First-principles data

With GGA-PBE, we obtain for O6PbSrTi2 [P4/mmm] (P = 20 GPa) (remark: doubtful) a conduction-band effective mass of 0.59 m_e. Calculations on GePb2Sn3 [Imm2] with PET-MAD-S 1.6 (machine-learned potential) yield a bulk modulus K of 40 GPa. With PET-OMat-S+D3(BJ) (machine-learned potential), we obtain for Ba2O6SnTi [Fm-3m] (biaxial ε_∥ = +2%, (001) plane) (remark: without LO-TO splitting) a highest Γ-point phonon frequency of 711 cm-1. With TPSS, we obtain for Ta [Im-3m] (+3% biaxial strain in the (110) plane) a cell volume per atom of 18 Å³ per atom. In the lab, unstrained Ta (Im-3m) shows a volume of 18.06 Å³/atom (diffraction). Calculations on Mg6S7Zn [R-3m] ([0001] axis strained uniaxially by -1%) with PET-OMat-S+D3(BJ) (machine-learned potential) yield an E_strain of 0.755 meV per atom and a σ_uniaxial (tensile > 0) of -1.379 GPa. With PET-OMAD-S (machine-learned potential), we obtain for rocksalt BrNa (remark: without LO-TO splitting) a highest Γ-point phonon frequency of 135 cm-1. Experimentally, BrNa (Fm-3m) has a highest zone-centre phonon of 135 cm⁻¹ (film, far-infrared transmission). Calculations on PbAl2ZrO6 [R32] with GGA-PBEsol yield a conduction-band effective mass of 1.29 m_e. Calculations on Ge2O8SiSn [Immm] with GGA-PBEsol yield a formation enthalpy of -1.9 eV per atom. Calculations on AsMg3P [Cmme] ([001] axis strained uniaxially by -1.2%) with GGA-PBEsol yield an E_strain of 0.885 meV per atom and a σ_uniaxial (tensile > 0) of -1.046 GPa. With GGA-PBEsol, we obtain for AlCrHfN3 [I4mm] a density of 8.614 g/cc, an avg. NN distance r_NN of 2.031 Å, a lattice parameter along the a axis of 3.020 Å, a c of 12.66 Å and an average Al-site bond length (6 nearest neighbors) of 2.092 Å. With PBE0, we obtain for β-N4Si3 [P63/m] a calculated band gap E_g of 6.5 eV. Experimentally, N4Si3 (c (cubic), Fd-3m) has a band gap of 4.8 eV. Calculations on Cu3Ni3Sn2 [Pm] with MACE-MPA-0 (machine-learned potential) yield a lowest optical phonon frequency at Γ (imaginary shown as negative) of 93.16 cm-1. Calculations on MnFeNi2 [C2/m] with MACE-MPA-0 (machine-learned potential) (remark: not the ground state) yield a bulk modulus K of 144 GPa. Calculations on H4SrZn [P4/mmm] with AM05 yield a formation enthalpy of 0.0 eV per atom. Calculations on CaO6SnSrTi [P4mm] with rigid-ion Morse (force field) yield a bulk modulus K of 163 GPa. Calculations on rocksalt FNa [Fm-3m] with r²SCAN yield a cell volume per atom of 12 Å³ per atom. When it is measured, the volume is 12.49 Å³/atom (341 K, diffraction). Calculations on hexagonal La2O3 [P-3m1] (-0.75% biaxial strain in the (10-10) plane) with r2SCAN+D4 yield a cell volume per atom of 16 Å³ per atom. In experiments on unstrained La2O3 (Ia-3), the volume is 18.62 Å³/atom (diffraction). With GGA-PBEsol, we obtain for Ba2O6PbRu [P4/mmm] (+3.6% uniaxial deformation along [100], cell otherwise fixed) a magnetic moment of 0.3 μB/atom. With GGA-PBEsol, we obtain for BiNaS2 [I41/amd] (biaxial ε_∥ = +1%, (001) plane) a hole conductivity effective mass (directional harmonic mean) of 0.149 m_e, an E_strain of 2.088 meV per atom and a half-trace of the in-plane stress tensor (compression negative) of 1.541 GPa. Calculations on AlF12GaNa6 [R-3m] with GGA-PBE (remark: doubtful: it includes the strain energy of another functional's geometry) yield a formation enthalpy of -2.9 eV per atom. With MS2, we obtain for TaNbO5 [P2/m] a cell volume per atom of 12 Å³ per atom. Calculations on O6Sr2TiZr [P4mm] with r2SCAN+rVV10 (remark: doubtful) yield a conduction-band effective mass of 0.73 m_e. With PET-OMat-S (machine-learned potential), we obtain for Co3Ru3Ta2 [Pmmm] a G_VRH of 109.3 GPa, a VRH Young's modulus of 284.9 GPa, a ν_H of 0.303, an aggregate compressional wave velocity V_P of 5.463 km s⁻¹, a transverse acoustic velocity v_T in polycrystalline form of 2.903 km s⁻¹ and a θ_D from elastic constants of 405.9 K. Calculations on zinc-blende BP [F-43m] with GGA-PBEsol yield a cell volume per atom of 12 Å³ per atom. Experiment gives it a volume of 11.68 Å³/atom (diffraction). Calculations on Ga2InN3 [P3m1] with GW (G₀W₀@PBE) yield a calculated direct band gap of 1.134 eV. Calculations on CaO6SrTi2 [Amm2] (-3% biaxial strain in (001), no Poisson relaxation) with r²SCAN yield a hole conductivity effective mass (directional harmonic mean) of 1.180 m_e and a half-trace of the in-plane stress tensor (compression negative) of -15.28 GPa. With DFT-LDA, we obtain for Ge11Si [P3m1] a hole conductivity effective mass (directional harmonic mean) of 0.063 m_e. With GGA-PBEsol, we obtain for GeNi3PtSi3 [Pm] a formation enthalpy of -0.6 eV per atom. Calculations on B2CoFe [Amm2] ([100] axis strained uniaxially by -1%) with SevenNet-0 (machine-learned potential) yield a cell volume per atom of 8 Å³ per atom. Calculations on Heusler Co2FeGe [Fm-3m] with r²SCAN yield an average Fermi velocity of 9.778 10⁵ m/s and a largest atomic spin magnetic moment of 3.103 Bohr magnetons. With PET-MAD-S 1.6 (machine-learned potential), we obtain for SSeZn2 [F-43m] a cell volume per atom of 21 Å³ per atom. With PET-OMat-S (machine-learned potential), we obtain for NiPtSTe [R3m] (remark: doubtful: it includes the strain energy of another functional's geometry) a formation enthalpy of -0.1 eV per atom.